Relaxed structures from a DFT study of interstitial F in SrBi2Ta2O9 (Cmc21)

They can include metastable forms and reference structures, such as a clean host or a free molecule. Learned potentials proposed many of the starting structures, and made any amorphous part.

A periodic cell (Bi16FO72Sr8Ta16, charge +5), relaxed in HSE06 with forces of up to 0.25 eV/Å left:
113
Lattice="0 0 -11.1166 0 11.1055 -5.5583 12.5713 -2.7764 0" pbc="T T T"
O 1.675 8.37 -15.408
O 10.414 8.406 -15.446
O 6.239 8.593 -15.219
O 8.622 4.529 -14.084
O 0.001 6.743 -14.087
O 3.915 7.408 -14.116
Ta 10.48 4.196 -13.959
Sr 12.529 6.945 -13.988
Ta 2.033 6.981 -13.985
Bi 5.103 4.195 -13.68
Bi 7.563 6.868 -13.502
Bi 4.95 9.495 -13.361
O 10.533 2.733 -12.686
O 2.052 5.516 -12.704
O 10.443 8.281 -12.7
O 1.615 2.714 -12.613
O 10.863 5.523 -12.614
O 1.655 8.302 -12.614
O 6.106 2.618 -12.484
O 6.355 5.452 -12.398
O 6.231 8.169 -12.34
Bi 4.374 1.624 -11.722
O 3.863 3.713 -11.489
O 8.619 1.036 -11.444
O 3.91 9.349 -11.372
O 8.615 6.504 -11.329
Sr 12.522 -1.392 -11.196
Ta 10.424 1.376 -11.207
Ta 2.011 4.189 -11.219
Sr 12.528 4.152 -11.188
O 0.009 4.374 -11.22
Ta 10.533 6.965 -11.193
O 12.515 7.186 -11.246
Ta 2.064 9.702 -11.211
Bi 7.487 -1.53 -11.125
Bi 7.724 4.585 -10.839
Bi 5.009 7.021 -10.684
O 2.098 0.048 -9.896
O 10.422 2.819 -9.915
O 2.124 5.604 -9.919
O 1.669 8.359 -9.85
O 10.4 8.397 -9.918
O 10.805 0.028 -9.828
O 6.059 0.387 -9.841
O 6.741 1.469 -9.765
O 6.05 2.539 -9.805
O 1.787 2.788 -9.828
O 10.829 5.588 -9.846
O 6.309 5.594 -9.619
O 6.211 8.391 -9.552
O 8.612 4.587 -8.588
O 12.569 -1.6 -8.491
O 12.524 3.932 -8.515
O 3.914 7.321 -8.52
Ta 10.379 -1.34 -8.411
Ta 1.923 1.384 -8.424
Sr 12.543 1.41 -8.446
Ta 10.471 4.171 -8.419
Sr 12.53 6.928 -8.4
Ta 2.044 6.972 -8.433
O 8.569 -0.92 -8.325
F 3.891 1.623 -8.265
Bi 4.903 9.428 -7.999
Bi 7.61 6.633 -7.941
Bi 5.04 4.048 -7.717
Bi 7.851 1.097 -7.49
O 2.027 5.51 -7.152
O 2.003 -0.066 -7.123
O 10.878 -0.02 -7.052
O 10.397 2.693 -7.14
O 1.687 2.757 -7.052
O 10.816 5.512 -7.05
O 1.649 8.301 -7.075
O 10.496 8.296 -7.131
O 6.325 2.626 -6.787
O 6.292 5.448 -6.764
O 6.283 8.241 -6.805
O 6.288 -0.078 -6.695
O 3.964 3.934 -5.854
O 8.597 6.669 -5.8
O 3.885 9.296 -5.83
Sr 12.553 -1.393 -5.654
Ta 2.092 4.194 -5.668
O 0.001 4.419 -5.695
O 12.529 7.171 -5.687
O 8.673 0.994 -5.608
Ta 10.607 1.403 -5.592
Sr 12.553 4.205 -5.631
Ta 10.472 6.952 -5.626
Ta 2.048 9.715 -5.649
Bi 5.148 1.49 -5.205
Bi 7.624 4.415 -5.056
Bi 4.913 7.22 -5.085
Bi 7.543 -1.319 -4.984
O 2.097 0.037 -4.354
O 2.114 5.614 -4.358
O 10.887 0.035 -4.257
O 1.763 2.819 -4.295
O 10.498 2.843 -4.346
O 10.809 5.597 -4.28
O 6.263 2.972 -4.062
O 6.291 0.108 -3.986
O 6.312 5.746 -3.96
O 12.55 -1.647 -2.997
O 8.595 -1.052 -2.932
Ta 1.955 1.399 -2.911
Ta 10.461 -1.365 -2.847
Sr 12.564 1.436 -2.827
O 3.883 1.679 -2.718
Bi 7.532 1.222 -2.352
O 2.03 -0.035 -1.554
O 10.881 -0.035 -1.502
O 6.269 -0.176 -1.24

A periodic cell (Bi16FO72Sr8Ta16, charge +4, net moment 1 μB), relaxed in HSE06 with forces of up to 0.27 eV/Å left:
113
Lattice="0 0 -11.1166 0 11.1055 -5.5583 12.5713 -2.7764 0" pbc="T T T"
O 1.683 8.362 -15.407
O 10.451 8.378 -15.45
O 6.2 8.643 -15.171
O 12.569 3.959 -14.088
O 8.63 4.539 -14.088
O 3.913 7.4 -14.09
Ta 10.483 4.191 -13.963
Sr 12.528 6.933 -13.989
Ta 2.049 6.975 -13.983
Bi 5.085 4.183 -13.663
Bi 7.557 6.858 -13.487
Bi 4.963 9.525 -13.363
O 10.529 2.726 -12.68
O 2.047 5.503 -12.71
O 10.441 8.266 -12.694
O 1.596 2.708 -12.614
O 10.871 5.517 -12.614
O 1.652 8.291 -12.608
O 6.124 2.628 -12.529
O 6.34 5.452 -12.386
O 6.236 8.189 -12.322
Bi 4.448 1.584 -11.715
O 8.643 0.975 -11.469
O 3.863 3.705 -11.538
O 8.617 6.476 -11.314
O 3.906 9.33 -11.33
Sr 12.524 -1.407 -11.197
Ta 10.436 1.361 -11.214
Sr 12.534 4.135 -11.189
Ta 2.022 4.169 -11.227
O 0.013 4.363 -11.214
Ta 10.527 6.95 -11.191
O 12.514 7.179 -11.238
Ta 2.063 9.692 -11.204
Bi 7.448 -1.292 -10.986
Bi 7.685 4.58 -10.794
Bi 4.994 7.054 -10.668
O 2.109 0.043 -9.894
O 5.889 2.585 -9.862
O 10.424 2.798 -9.908
O 2.132 5.594 -9.93
O 10.395 8.381 -9.911
O 10.817 0.007 -9.838
O 6.14 0.385 -9.787
O 6.732 1.606 -9.799
O 1.812 2.775 -9.826
O 10.842 5.57 -9.845
O 1.659 8.348 -9.845
O 6.301 5.631 -9.588
O 6.226 8.409 -9.535
O 8.616 4.584 -8.576
O 0.009 1.163 -8.49
O 12.536 3.907 -8.51
O 3.917 7.311 -8.532
Ta 10.362 -1.363 -8.425
O 8.56 -1.006 -8.432
Ta 1.926 1.371 -8.417
Sr 12.533 1.393 -8.447
Ta 10.456 4.164 -8.423
Sr 12.536 6.919 -8.405
Ta 2.049 6.954 -8.436
F 3.881 1.627 -8.197
Bi 4.933 9.453 -7.992
Bi 7.566 6.723 -7.893
Bi 5.024 4.061 -7.728
Bi 7.843 1.136 -7.531
O 2.053 5.488 -7.158
O 2.008 -0.088 -7.127
O 10.835 -0.034 -7.061
O 10.395 2.696 -7.126
O 10.837 5.504 -7.055
O 1.665 8.285 -7.072
O 10.486 8.286 -7.131
O 1.666 2.744 -7.049
O 6.319 2.639 -6.799
O 6.296 8.289 -6.758
O 6.316 -0.083 -6.678
O 6.268 5.473 -6.747
O 3.951 3.891 -5.849
O 8.611 6.624 -5.792
O 3.892 9.322 -5.826
Sr 12.54 -1.403 -5.652
O 12.566 1.632 -5.714
Ta 2.08 4.178 -5.668
O 12.545 7.161 -5.702
O 8.664 0.998 -5.595
Ta 10.579 1.393 -5.597
Sr 12.557 4.188 -5.637
Ta 10.475 6.936 -5.639
Ta 2.049 9.707 -5.649
Bi 5.131 1.517 -5.226
Bi 7.61 4.431 -5.07
Bi 4.945 7.254 -5.093
Bi 7.542 -1.295 -5.03
O 2.1 0.033 -4.355
O 2.103 5.604 -4.361
O 10.906 0.022 -4.267
O 1.751 2.811 -4.293
O 10.499 2.823 -4.335
O 10.824 5.582 -4.286
O 6.251 2.974 -4.076
O 6.296 0.125 -3.999
O 6.326 5.776 -3.967
O 12.554 -1.666 -2.993
Ta 10.465 -1.368 -2.853
O 8.614 -1.016 -2.948
Ta 1.97 1.39 -2.904
Sr 12.568 1.43 -2.838
O 3.886 1.693 -2.716
Bi 7.543 1.236 -2.423
O 2.039 -0.042 -1.556
O 10.91 -0.043 -1.51
O 6.24 -0.115 -1.299

A periodic cell (Bi16FO72Sr8Ta16, charge +3), relaxed in HSE06 with forces of up to 0.42 eV/Å left:
113
Lattice="0 0 -11.1166 0 11.1055 -5.5583 12.5713 -2.7764 0" pbc="T T T"
O 1.683 8.355 -15.407
O 10.454 8.359 -15.45
O 6.172 8.67 -15.144
O 12.56 3.951 -14.105
O 8.628 4.537 -14.088
O 3.898 7.398 -14.063
Ta 10.472 4.18 -13.975
Sr 12.518 6.916 -13.988
Ta 2.042 6.97 -13.988
Bi 5.055 4.157 -13.679
Bi 7.542 6.851 -13.482
Bi 4.923 9.498 -13.36
O 10.535 2.719 -12.682
O 2.024 5.496 -12.71
O 10.457 8.255 -12.69
O 1.579 2.714 -12.611
O 10.874 5.509 -12.617
O 1.637 8.281 -12.609
O 6.159 2.671 -12.537
O 6.32 5.453 -12.398
O 6.225 8.191 -12.321
O 8.696 0.901 -11.503
Bi 4.595 1.658 -11.521
O 3.87 3.745 -11.547
O 8.614 6.46 -11.319
O 3.884 9.299 -11.324
Sr 12.531 -1.424 -11.209
Ta 10.474 1.354 -11.22
Sr 12.532 4.133 -11.191
Ta 2.025 4.165 -11.231
O 0.009 4.361 -11.192
Ta 10.5 6.929 -11.192
O 12.524 7.177 -11.228
Ta 2.038 9.694 -11.19
Bi 7.472 -1.16 -10.861
Bi 7.59 4.54 -10.795
Bi 4.96 7.102 -10.658
O 6.892 1.776 -9.956
O 2.11 0.033 -9.896
O 10.419 2.784 -9.909
O 2.135 5.596 -9.935
O 10.394 8.361 -9.909
O 10.823 -0.007 -9.838
O 5.857 2.686 -9.827
O 1.828 2.777 -9.83
O 10.844 5.56 -9.849
O 1.646 8.348 -9.841
O 6.4 0.451 -9.606
O 6.274 5.655 -9.578
O 6.222 8.434 -9.54
O 8.614 4.56 -8.571
O 8.571 -1.053 -8.451
O 0.005 1.143 -8.514
O 12.543 3.897 -8.517
O 3.897 7.339 -8.542
Ta 10.38 -1.381 -8.426
Ta 1.913 1.361 -8.419
Sr 12.532 1.393 -8.43
Ta 10.439 4.158 -8.433
Ta 2.036 6.949 -8.432
Sr 12.529 6.925 -8.404
F 3.87 1.621 -8.194
Bi 4.954 9.491 -7.965
Bi 7.537 6.748 -7.9
Bi 5.02 4.029 -7.795
Bi 7.734 1.116 -7.639
O 2.058 5.48 -7.161
O 2.009 -0.093 -7.13
O 10.852 -0.052 -7.069
O 1.646 2.73 -7.055
O 10.421 2.696 -7.13
O 10.841 5.498 -7.062
O 1.657 8.275 -7.063
O 10.489 8.283 -7.127
O 6.289 2.615 -6.815
O 6.271 5.444 -6.769
O 6.271 8.266 -6.768
O 6.275 -0.108 -6.656
O 3.934 3.836 -5.867
O 8.61 6.598 -5.797
O 3.888 9.326 -5.828
O 12.562 1.62 -5.701
Ta 2.081 4.166 -5.665
Ta 10.464 6.927 -5.651
O 12.543 7.152 -5.695
Ta 2.045 9.704 -5.652
Sr 12.541 -1.403 -5.626
O 8.655 0.973 -5.646
Ta 10.531 1.379 -5.619
Sr 12.545 4.167 -5.641
Bi 5.106 1.535 -5.225
Bi 7.536 -1.257 -5.052
Bi 7.587 4.44 -5.1
Bi 4.972 7.278 -5.115
O 2.117 5.595 -4.362
O 2.125 0.037 -4.348
O 10.892 0.011 -4.28
O 1.759 2.801 -4.287
O 10.47 2.806 -4.337
O 10.818 5.569 -4.294
O 6.238 2.978 -4.092
O 6.301 0.138 -3.981
O 6.33 5.789 -3.985
O 12.554 -1.672 -3.005
Ta 10.479 -1.369 -2.859
O 8.631 -0.988 -2.95
Ta 2.014 1.397 -2.878
Sr 12.57 1.419 -2.874
O 3.885 1.737 -2.662
Bi 7.561 1.226 -2.425
O 2.022 -0.056 -1.563
O 10.95 -0.049 -1.521
O 6.246 -0.072 -1.252

A periodic cell (Bi16FO72Sr8Ta16, charge +2, net moment 1 μB), relaxed in HSE06 with forces of up to 0.18 eV/Å left:
113
Lattice="0 0 -11.1166 0 11.1055 -5.5583 12.5713 -2.7764 0" pbc="T T T"
O 10.458 8.347 -15.5
O 1.652 8.36 -15.451
O 6.261 8.506 -15.162
O 3.891 7.329 -14.171
O 12.525 3.926 -14.093
O 8.602 4.588 -14.09
Sr 12.511 6.959 -14.054
Ta 10.439 4.191 -14.021
Ta 2.06 6.975 -14.047
Bi 7.568 6.743 -13.588
Bi 5.077 9.639 -13.588
Bi 5.011 4.002 -13.529
O 2.072 5.493 -12.758
O 10.443 2.742 -12.716
O 10.85 5.536 -12.661
O 10.484 8.281 -12.718
O 1.67 2.73 -12.64
O 1.655 8.276 -12.648
O 6.273 2.73 -12.367
O 6.263 5.516 -12.376
O 6.29 8.253 -12.441
O 8.611 1.05 -11.363
O 3.889 3.779 -11.36
O 8.62 6.601 -11.363
Ta 2.072 9.833 -11.393
Sr 12.519 -1.409 -11.258
O 12.547 1.649 -11.312
Ta 2.065 4.186 -11.287
Sr 12.496 4.157 -11.312
O 3.859 9.299 -11.35
O 0.018 9.937 -11.306
Ta 10.463 1.385 -11.243
Ta 10.441 6.931 -11.245
Bi 5.131 7.202 -10.966
Bi 7.562 -1.142 -10.686
Bi 5.001 1.629 -10.706
Bi 7.482 4.394 -10.732
O 2.053 0.067 -9.985
O 2.141 5.663 -9.969
O 10.829 0.01 -9.899
O 10.455 2.809 -9.924
O 1.634 2.859 -9.875
O 10.834 5.564 -9.885
F 1.607 8.365 -9.884
O 10.476 8.361 -9.93
O 6.254 2.931 -9.584
O 6.269 5.738 -9.6
O 6.251 8.517 -9.643
O 6.26 0.13 -9.55
O 3.818 7.56 -8.728
O 12.54 -1.616 -8.555
O 8.608 -1.039 -8.609
O 3.881 1.81 -8.635
O 12.559 3.927 -8.63
O 8.573 4.505 -8.553
Ta 10.446 -1.388 -8.469
Ta 2.034 1.484 -8.538
Ta 10.38 4.189 -8.473
Sr 12.5 6.998 -8.456
Sr 12.44 1.339 -8.447
Ta 1.854 6.795 -8.384
Bi 7.484 6.813 -7.96
Bi 5.132 9.734 -7.972
Bi 7.526 1.245 -7.898
Bi 5.043 3.997 -7.944
O 3.946 6.63 -7.817
O 2.133 -0.058 -7.25
O 10.502 2.737 -7.169
O 1.747 5.38 -7.171
O 10.462 8.274 -7.169
O 10.803 -0.04 -7.105
O 1.638 2.689 -7.075
O 10.868 5.5 -7.12
O 1.671 8.246 -7.136
O 6.229 8.247 -6.864
O 6.278 -0.096 -6.788
O 6.25 2.666 -6.791
O 6.314 5.426 -6.807
O 3.858 3.841 -5.852
O 8.586 1.06 -5.815
O 8.62 6.566 -5.812
O 12.547 7.157 -5.782
O 3.89 9.347 -5.81
Sr 12.479 -1.387 -5.658
Ta 10.442 1.39 -5.67
O 12.478 1.55 -5.658
Ta 10.454 6.923 -5.7
Ta 2.058 9.711 -5.695
Ta 2.025 4.105 -5.643
Sr 12.496 4.126 -5.615
Bi 7.513 4.393 -5.2
Bi 5.01 7.199 -5.166
Bi 7.555 -1.153 -5.149
Bi 5.018 1.596 -5.131
O 2.078 0.033 -4.406
O 10.4 2.831 -4.375
O 2.038 5.603 -4.417
O 10.768 0.013 -4.318
O 1.664 2.784 -4.305
O 10.837 5.571 -4.33
O 6.295 0.167 -3.989
O 6.23 2.951 -4.027
O 6.293 5.718 -4.031
O 12.545 -1.606 -2.976
O 8.591 -1.037 -2.998
O 3.896 1.77 -3.013
Ta 10.428 -1.368 -2.898
Ta 2.054 1.385 -2.894
Sr 12.52 1.391 -2.901
Bi 7.562 1.309 -2.347
O 2.054 -0.09 -1.649
O 10.84 -0.026 -1.54
O 6.314 -0.033 -1.235

A periodic cell (Bi16FO72Sr8Ta16, charge +1), relaxed in HSE06 with forces of up to 0.44 eV/Å left:
113
Lattice="0 0 -11.1166 0 11.1055 -5.5583 12.5713 -2.7764 0" pbc="T T T"
O 10.455 8.359 -15.496
O 1.642 8.364 -15.443
O 6.24 8.504 -15.174
O 12.522 3.92 -14.098
O 8.614 4.587 -14.113
Sr 12.512 6.963 -14.057
O 3.881 7.355 -14.135
Ta 10.449 4.188 -14.021
Ta 2.061 6.977 -14.041
Bi 7.538 6.749 -13.573
Bi 5.056 9.574 -13.592
Bi 5.028 4.006 -13.534
O 2.065 5.496 -12.756
O 10.439 2.738 -12.718
O 10.856 5.535 -12.658
O 10.474 8.284 -12.718
O 1.676 2.734 -12.643
O 1.639 8.281 -12.637
O 6.264 2.696 -12.378
O 6.292 5.461 -12.387
O 6.268 8.24 -12.424
O 8.615 1.038 -11.351
O 8.622 6.591 -11.353
Ta 2.064 9.833 -11.389
Sr 12.528 -1.398 -11.257
O 12.544 1.64 -11.324
O 3.893 3.787 -11.348
Sr 12.505 4.143 -11.282
Ta 2.067 4.193 -11.279
O 3.849 9.267 -11.319
O 0.018 9.955 -11.318
Ta 10.461 1.384 -11.243
Ta 10.446 6.932 -11.248
Bi 5.053 7.194 -10.883
Bi 7.548 -1.14 -10.698
Bi 5.006 1.628 -10.715
Bi 7.501 4.39 -10.732
O 2.049 0.064 -9.977
O 2.104 5.667 -9.98
O 10.845 0.018 -9.891
O 10.466 2.814 -9.931
O 1.632 2.858 -9.875
O 10.86 5.577 -9.888
F 1.58 8.375 -9.883
O 10.475 8.365 -9.935
O 6.264 0.138 -9.562
O 6.254 2.939 -9.596
O 6.272 5.723 -9.583
O 6.229 8.513 -9.631
O 3.808 7.625 -8.79
O 8.615 -1.017 -8.591
O 3.882 1.8 -8.644
O 8.616 4.534 -8.573
O 0.002 6.71 -8.599
O 12.545 -1.623 -8.544
Ta 10.452 -1.375 -8.466
Ta 2.042 1.48 -8.537
Ta 10.433 4.193 -8.472
Sr 12.51 6.994 -8.451
Sr 12.471 1.382 -8.447
Ta 1.969 6.833 -8.377
Bi 5.039 4.044 -7.958
Bi 7.498 6.804 -7.971
Bi 5.076 9.68 -7.989
Bi 7.51 1.242 -7.912
O 3.888 6.573 -7.797
O 2.149 -0.054 -7.238
O 10.494 2.738 -7.166
O 10.455 8.273 -7.169
O 10.824 -0.032 -7.102
O 1.647 2.696 -7.075
O 1.759 5.397 -7.148
O 10.87 5.511 -7.109
O 1.639 8.277 -7.125
O 6.207 8.22 -6.867
O 6.272 -0.11 -6.8
O 6.249 2.671 -6.794
O 6.322 5.436 -6.807
O 8.59 1.035 -5.823
O 3.871 3.842 -5.828
O 8.618 6.569 -5.811
O 12.54 7.18 -5.769
O 3.885 9.327 -5.81
Sr 12.485 -1.375 -5.658
Ta 10.442 1.39 -5.672
Ta 2.036 4.12 -5.653
Ta 10.454 6.93 -5.694
Ta 2.052 9.708 -5.7
O 12.48 1.553 -5.648
Sr 12.511 4.123 -5.648
Bi 7.527 -1.159 -5.175
Bi 5.023 1.616 -5.166
Bi 7.529 4.397 -5.183
Bi 4.995 7.187 -5.234
O 2.068 0.027 -4.402
O 10.393 2.833 -4.378
O 2.051 5.606 -4.403
O 10.773 0.017 -4.313
O 1.659 2.787 -4.309
O 10.846 5.576 -4.33
O 6.291 0.169 -4.014
O 6.235 2.95 -4.028
O 6.293 5.713 -4.034
O 12.542 -1.607 -2.972
O 8.592 -1.036 -2.995
O 3.895 1.767 -3.026
Ta 10.428 -1.37 -2.901
Ta 2.06 1.395 -2.899
Sr 12.525 1.39 -2.902
Bi 7.544 1.26 -2.364
O 2.064 -0.075 -1.636
O 10.838 -0.029 -1.539
O 6.319 -0.077 -1.241

A periodic cell (Bi16FO72Sr8Ta16, net moment 1 μB), relaxed in HSE06:
113
Lattice="0 0 -11.1166 0 11.1055 -5.5583 12.5713 -2.7764 0" pbc="T T T"
O 10.472 8.355 -15.495
O 1.659 8.358 -15.429
O 6.212 8.481 -15.12
O 8.638 4.577 -14.095
O 0 6.666 -14.113
O 3.897 7.353 -14.125
Ta 10.458 4.183 -14.021
Ta 2.05 6.951 -14.014
Sr 12.554 6.962 -14.019
Bi 7.502 6.786 -13.552
Bi 4.991 3.956 -13.53
Bi 5.005 9.563 -13.466
O 10.463 2.737 -12.695
O 2.069 5.482 -12.738
O 10.917 5.51 -12.665
O 10.513 8.272 -12.73
O 1.66 2.724 -12.639
O 1.659 8.282 -12.644
O 6.246 2.669 -12.373
O 6.254 5.455 -12.406
O 6.246 8.215 -12.34
O 8.647 6.562 -11.503
O 8.622 0.984 -11.37
O 3.905 3.803 -11.359
O 3.904 9.337 -11.357
O 12.535 1.625 -11.286
Sr 12.561 4.139 -11.25
Ta 10.474 6.941 -11.275
O 12.56 7.187 -11.3
Sr 12.546 -1.401 -11.232
Ta 10.453 1.376 -11.241
Ta 2.069 4.149 -11.241
Ta 2.063 9.709 -11.239
Bi 7.493 4.421 -10.861
Bi 7.496 -1.172 -10.694
Bi 5.016 1.615 -10.682
Bi 5.011 7.155 -10.722
O 2.088 0.042 -9.957
O 10.861 0.014 -9.879
O 1.685 2.801 -9.881
O 10.369 2.776 -9.881
O 2.06 5.597 -9.947
O 10.942 5.567 -9.904
O 10.429 8.346 -9.941
O 1.688 8.362 -9.872
O 6.266 0.142 -9.574
O 6.271 2.954 -9.578
O 6.334 5.738 -9.623
O 6.226 8.486 -9.56
O 9.004 5.203 -9.142
O 8.639 -1.039 -8.569
O 0.004 1.148 -8.563
O 3.909 1.775 -8.583
O 12.508 3.946 -8.619
Ta 10.475 -1.366 -8.471
Ta 2.065 1.401 -8.46
Sr 0.01 4.162 -8.468
Ta 2.063 6.958 -8.464
Sr 12.544 6.954 -8.453
O 3.892 7.296 -8.547
Ta 10.511 4.124 -8.419
Bi 7.525 1.253 -7.901
Bi 5.008 3.99 -7.944
Bi 7.462 6.888 -7.939
Bi 4.961 9.569 -7.887
F 8.673 3.627 -7.598
O 2.081 -0.07 -7.185
O 1.991 5.485 -7.178
O 10.468 8.254 -7.171
O 10.899 -0.058 -7.087
O 1.676 2.726 -7.088
O 10.83 2.663 -7.115
O 10.877 5.481 -7.072
O 1.632 8.264 -7.093
O 6.334 5.403 -6.863
O 6.281 -0.12 -6.764
O 6.201 2.629 -6.789
O 6.189 8.226 -6.774
O 8.663 1.056 -5.851
O 3.925 3.793 -5.832
O 8.626 6.566 -5.794
O 12.555 7.183 -5.754
O 3.881 9.325 -5.817
Sr 0 1.385 -5.655
Ta 10.503 1.367 -5.678
Sr 12.558 4.104 -5.655
Ta 2.077 4.153 -5.668
Ta 10.461 6.918 -5.682
Ta 2.033 9.704 -5.677
O 0.042 4.316 -5.591
Bi 7.496 -1.191 -5.152
Bi 4.997 1.583 -5.161
Bi 7.502 4.377 -5.201
Bi 4.944 7.157 -5.099
O 2.091 0.05 -4.393
O 10.447 2.805 -4.364
O 2.149 5.618 -4.4
O 10.842 -0.003 -4.314
O 1.76 2.791 -4.296
O 10.873 5.567 -4.319
O 6.292 0.157 -4.023
O 6.221 2.914 -4.028
O 6.251 5.696 -4.046
O 12.555 -1.63 -2.991
O 8.618 -1.03 -2.993
O 3.924 1.739 -2.953
Ta 10.454 -1.385 -2.902
Ta 2.081 1.393 -2.891
Sr 12.551 1.37 -2.896
Bi 7.501 1.205 -2.38
O 2.068 -0.09 -1.629
O 10.858 -0.046 -1.533
O 6.264 -0.12 -1.241

A periodic cell (Bi16FO72Sr8Ta16, charge -1), relaxed in HSE06 with forces of up to 0.13 eV/Å left:
113
Lattice="0 0 -11.1166 0 11.1055 -5.5583 12.5713 -2.7764 0" pbc="T T T"
O 10.47 8.363 -15.499
O 1.65 8.373 -15.427
O 6.221 8.474 -15.126
O 8.649 4.578 -14.087
O 0 6.664 -14.133
O 3.892 7.363 -14.128
Ta 10.465 4.182 -14.026
Ta 2.049 6.959 -14.024
Sr 12.55 6.97 -14.017
Bi 5.017 3.984 -13.505
Bi 7.501 6.778 -13.527
Bi 4.999 9.555 -13.472
O 2.064 5.477 -12.757
O 10.474 2.745 -12.696
O 10.929 5.518 -12.673
O 10.507 8.282 -12.725
O 1.657 2.724 -12.637
O 1.655 8.278 -12.647
O 6.232 2.637 -12.382
O 6.26 5.465 -12.4
O 6.243 8.219 -12.346
O 8.623 0.991 -11.374
O 3.908 3.81 -11.359
O 8.668 6.557 -11.446
O 3.9 9.347 -11.382
O 12.533 1.634 -11.279
O 0.011 10.004 -11.349
Sr 12.538 -1.393 -11.232
Ta 10.45 1.373 -11.237
Sr 12.561 4.14 -11.235
Ta 2.072 4.154 -11.249
Ta 10.506 6.898 -11.235
Ta 2.057 9.723 -11.249
Bi 7.489 -1.193 -10.715
Bi 5.037 1.613 -10.69
Bi 7.564 4.455 -10.747
Bi 4.97 7.157 -10.716
O 2.083 0.063 -9.977
O 2.072 5.61 -9.97
O 10.854 0.026 -9.881
O 1.685 2.815 -9.887
O 10.345 2.802 -9.88
O 10.992 5.571 -9.917
O 10.469 8.344 -9.934
O 1.684 8.392 -9.883
O 6.27 0.131 -9.592
O 6.282 2.942 -9.55
O 6.274 5.753 -9.62
O 6.2 8.498 -9.587
O 8.77 5.069 -8.991
O 8.641 -1.043 -8.562
O 0.005 1.149 -8.572
O 3.905 1.79 -8.584
O 12.535 3.966 -8.629
O 3.863 7.327 -8.581
Ta 2.062 1.411 -8.466
Sr -0.001 4.187 -8.487
Ta 2.011 6.961 -8.472
Sr 12.538 6.95 -8.452
Ta 10.469 -1.38 -8.45
Ta 10.391 4.169 -8.434
Bi 7.52 6.789 -7.991
Bi 7.523 1.249 -7.892
Bi 5.004 3.971 -7.94
Bi 4.968 9.521 -7.894
F 8.734 3.447 -7.37
O 2.106 -0.069 -7.214
O 2.003 5.481 -7.189
O 10.47 8.273 -7.167
O 10.916 -0.042 -7.099
O 1.669 2.731 -7.091
O 10.908 2.683 -7.128
O 10.856 5.498 -7.099
O 1.637 8.271 -7.085
O 6.35 5.376 -6.864
O 6.27 -0.125 -6.763
O 6.189 2.61 -6.777
O 6.19 8.206 -6.77
O 8.681 1.029 -5.862
O 3.923 3.786 -5.827
O 8.635 6.551 -5.805
O 12.55 7.186 -5.766
O 3.878 9.321 -5.798
Sr 12.563 -1.376 -5.654
Ta 10.511 1.392 -5.708
Sr 12.543 4.116 -5.684
Ta 2.077 4.162 -5.67
Ta 10.461 6.933 -5.685
Ta 2.038 9.711 -5.68
O 0.051 4.323 -5.574
Bi 7.484 -1.204 -5.164
Bi 7.511 4.367 -5.194
Bi 4.989 1.581 -5.146
Bi 4.97 7.154 -5.124
O 2.095 0.071 -4.413
O 10.436 2.815 -4.376
O 2.16 5.634 -4.417
O 10.849 0.012 -4.323
O 1.764 2.801 -4.293
O 10.875 5.574 -4.328
O 6.3 0.162 -4.031
O 6.223 2.913 -4.02
O 6.264 5.703 -4.043
O 12.561 -1.621 -2.988
O 8.625 -1.036 -3.013
O 3.921 1.737 -2.952
Ta 10.458 -1.373 -2.918
Ta 2.083 1.397 -2.894
Sr 12.55 1.374 -2.901
Bi 7.493 1.207 -2.385
O 2.07 -0.097 -1.643
O 10.858 -0.033 -1.539
O 6.279 -0.136 -1.248
